Computed values

crystal & symmetry & functional & result & experiment \\
\hline
AgHfO$_5$P & C2/c & r2SCAN meta-GGA & single-crystal elastic constant C46 4.0 GPa & - \\
ScCa$_3$Se$_4$ & P4/mmm & r2SCAN meta-GGA & interband ε$_2$ at 0.5 eV 0.05; interband ε$_2$ at 0.75 eV 2.8; interband ε$_2$ at 1 eV 6.2; interband ε$_2$ at 1.25 eV 2.7; interband ε$_2$ at 1.5 eV 1.3; interband ε$_2$ at 2 eV 0.34 & - \\
C10H10AgN3O5 & P-1, #2 & HSE06 hybrid DFT & calculated minimum vertical gap between the valence and conduction bands 4.03 eV; calculated E$_{gap}$ with SO coupling 3.90 eV & - \\
Mg6AuBi2 & P-62m & r2SCAN meta-GGA & shear modulus G 20.4 GPa; Young's modulus 53.6 GPa; ν 0.32; ρ$_{calc}$ 6.01 g/cc; hydrostatic bulk modulus 48.5 GPa; Ranganathan–Ostoja-Starzewski anisotropy index 0.10 & - \\
Cr$_4$Mn$_3$CeO$_{12}$ & Im$\bar{3}$ & r2SCAN+U & magnetic moment 1.15 μ_B/atom & - \\
Au$_4$CuMn & P4/mmm & r2SCAN meta-GGA & first-neighbor distance r(Cu–Au) 2.71 Å; first-neighbor distance r(Mn–Au) 2.75 Å & - \\
Eu3Sb5O12 & I-43m & HSE06 hybrid DFT & calculated minimum vertical gap between the valence and conduction bands 2.30 eV & - \\
C$_6$H$_6$IKO$_4$S & P2$_1$/c & r2SCAN+rVV10 & mean Bader atomic volume of potassium 18.9 Å3; mean Bader atomic volume of hydrogen 5.2 Å3; mean Bader atomic volume of carbon 11.5 Å3; mean Bader atomic volume of oxygen 17.7 Å3; mean Bader atomic volume of sulfur 5.0 Å3; mean Bader atomic volume of iodine 43.5 Å3 & - \\
RhTlFr$_2$F$_6$ & Fm$\bar{3}$m & r2SCAN meta-GGA & average Bader charge of Fr 0.94 e; average Bader charge of Tl 0.91 e; average Bader charge of Rh 1.63 e; average Bader charge of F -0.74 e & - \\
AlTiZrHf & I$\bar{4}$m2 & r2SCAN meta-GGA & enthalpy of formation -0.23 eV atom⁻¹ & - \\
Cu$_3$YPb$_2$Ba$_2$O$_8$ & P222$_1$ & r2SCAN meta-GGA & magnetic moment 0.00 μ_B/atom & - \\
Sn$_2$CuMgSr & I$\bar{4}$m2 & r2SCAN meta-GGA & mean interband ε″ (800–2500 nm) 13 & - \\
AuCuZr$_2$ & P4mm & r2SCAN meta-GGA & wavelength of the dip in reflectivity 700 nm; minimum reflectance of the dip 50 % & - \\
PbP6N12H4 & Fmm2 & r2SCAN meta-GGA & calculated min. direct gap (incl. SOC) 3.66 eV & - \\
rhabdophane-type CePO$_4$ & - & r2SCAN+U & VB1–VB2 splitting in the spin channel of the VBM 0.00 eV; energy separation between the spin-up and spin-down valence-band maxima 0.02 eV & - \\
SnHfAg$_2$ & P4/mmm & r2SCAN meta-GGA & bare intraband plasma frequency ħω_p 4.32 eV; minimum principal-axis bare plasma energy ħω_p,min 3.13 eV; first (lowest) plasmon energy 12.90 eV; total solar absorptance of an opaque surface 47 %; T$_{vis}$ of a 10 nm film 24 %; hyperbolic spectral bandwidth Δ(ħω) 0.00 eV & - \\
FePbO$_4$ & P2/c & r2SCAN+U & mean Bader atomic volume of lead 13.5 Å3; mean Bader atomic volume of iron 7.0 Å3; mean Bader atomic volume of oxygen 12.2 Å3 & - \\
Pb$_4$B$_2$O$_{10}$S & P2$_1$/c & r2SCAN + spin-orbit coupling & valence-band spin-splitting energy 0.00 meV; valence-band spin-splitting coefficient α 0.00 eV Å; conduction-electron spin splitting 0.00 meV; CB spin-splitting coefficient α 0.00 eV Å & - \\
KCeFeS3 & Cmcm & r2SCAN+rVV10 & magnetic moment 0.00 μ_B/atom & - \\
PaGaBaO$_5$ & C2/c & r2SCAN meta-GGA & mean Bader atomic volume of barium 25.1 Å3; mean Bader atomic volume of gallium 9.5 Å3; mean Bader atomic volume of protactinium 15.7 Å3; mean Bader atomic volume of oxygen 16.6 Å3 & - \\
Al$_2$FeZr$_6$ & P$\bar{6}$2m & r2SCAN meta-GGA & volume 20.3 Å³ per atom & volume = 20.29 Å³/atom (diffraction) \\
NiLa$_2$N$_3$ & Immm & HSE06 hybrid DFT & maximum absolute local magnetic moment on N (atomic-sphere integration) 0.50 μB & - \\
YNaK$_2$Cl$_6$ & P2$_1$/c & r2SCAN+rVV10 & K 3p orbital occupancy per atom 6.0; centroid of the occupied K 3p PDOS (E$_{VBM}$ = 0) -10.82 eV; Y 4d orbital occupancy per atom 1.6; Cl 3p orbital occupancy per atom 5.6; centroid of the occupied Cl 3p PDOS (E$_{VBM}$ = 0) -0.82 eV & - \\
IrAg$_2$RbCl$_8$ & P$\bar{1}$ & r2SCAN+rVV10 & DOS at the Fermi level 0.44 per eV per atom & - \\
Sr2Cu2Au & C2/m & r2SCAN meta-GGA & N(E$_F$) with SOC 0.43 per eV per atom & - \\
MnCs$_3$S$_3$ & Cmce & r2SCAN meta-GGA & ⟨μ$_{spin}$(Mn)⟩ including induced moments 3.83 μB & - \\
Au$_2$CdI$_4$ & I$\bar{4}$ & r2SCAN+rVV10 & enthalpy of formation -0.20 eV atom⁻¹ & - \\
CeTl$_2$Br$_6$ & R$\bar{3}$ & r2SCAN+rVV10 & first-neighbor distance r(Ce–Br) 2.78 Å; first-neighbor distance r(Tl–Br) 3.31 Å & - \\
InIBr$_2$ & P$\bar{1}$ & r2SCAN+rVV10 shifted to the HSE06 gap & n (λ = 589 nm, E at 42° to a) 2.12; n (λ = 589 nm, E at 57° to a) 2.21; refractive index n at 31° from [010] (λ = 589 nm) 2.22 & - \\
CoAg$_3$Na$_3$Cl$_8$ & R$\bar{3}$m & r2SCAN+U & m$_e$* (DOS) 20 m_0; N$_c$ at 300 K 2.2e+21 cm⁻³; separation between the lowest conduction band and the next one of the same spin 0.61 eV; effective mass of holes 3.9 m_0; valence-band density-of-states effective mass 7.9 m_0; effective density of states for holes at T = 300 K 5.6e+20 cm⁻³ & - \\
Au$_2$SbTe & R3m & r2SCAN meta-GGA & hyperbolic spectral bandwidth Δ(ħω) 0.00 eV; mean interband ε″ (800–2500 nm) 66 & - \\
VSrKO$_4$ & Pnma & r2SCAN meta-GGA & electron band mass 14.00 m_0 & - \\